First-principles data

Sc2InN3 (scandium indium nitride) (C2/m), strained +3.6% in shear between [010] and [001] by DFT (PBEsol) -> E(ε) − E(0) 5.883 meV atom⁻¹, shear component of the stress tensor 4.479 GPa
GeO2 (germanium oxide) (P3121), under an applied pressure of 6 GPa by rigid-ion Morse (force field) -> enthalpy difference with respect to the P6222 structure -81.63 meV atom⁻¹
Ni (nickel) by DFT-LDA -> atomic volume 10.0 Å³ per atom; vs measured: volume = 10.94 Å³/atom (293 K, diffraction)
ordered Si0.5Ge0.5 (P3m1) by PET-OMAD-S (machine-learned potential) -> atomic volume 21.3 Å³ per atom
PbBr2 (lead dibromide) (Cmce), (001) plane strained biaxially by +1% by rev-vdW-DF2 (remark: without LO-TO splitting) -> top zone-centre optical mode 141 cm-1
defect stannite zinc indium selenide by r2SCAN+D3(BJ) (remark: doubtful: it includes the strain energy of another functional's geometry) -> energy relative to the I-4 phase 0.51 meV atom⁻¹
SnCdSe2 (tin cadmium selenide) (P4/mmm) by DFT (PBEsol) -> average DOS within approximately ±0.2 eV of the Fermi level 0.204 states/eV per atom
ordered Sc0.5In0.5N (R-3m) by DFT (PBEsol) -> me* 0.71 m_e
In2GaP3 (indium gallium phosphide) (I-4m2), (001) plane strained biaxially by -2% by r2SCAN meta-GGA -> E(ε) − E(0) 6.804 meV atom⁻¹, average of the two in-plane principal stresses (tension taken as positive) -2.318 GPa
BaEu3O4 (barium europium oxide) (Pm-3m) by MACE-MPA-0 (machine-learned potential) -> bulk modulus 77 GPa
ordered GeSe0.5Te0.5 (Pmn21), strained +3.38% in shear between [001] and [010] by GW (G0W0 from PBEsol) -> calculated band gap 0.60 eV
CaAl2 intermetallic (I4/mmm), using the CaCd2 cell parameters by AM05 -> lowest zone-centre optic mode frequency (negative when imaginary) 139.3 cm-1
TiNbCo4 (F-43m) by PET-OMat-S (machine-learned potential) -> lowest zone-centre optic mode frequency (negative when imaginary) 33.17 cm-1
Cu2Rb2Cl3Br3 (Cm) by PET-OMat-S (machine-learned potential) -> lowest zone-centre optic mode frequency (negative when imaginary) -66.43 cm-1
InMnCl3 (indium manganese chloride) (R3m) by DFT (PBEsol) (remark: not the ground state) -> enthalpy of formation -0.91 eV per atom
SnC2O6 (C2) by WC -> directional harmonic mean hole mass ⟨1/mh*⟩⁻¹ 2.278 m_e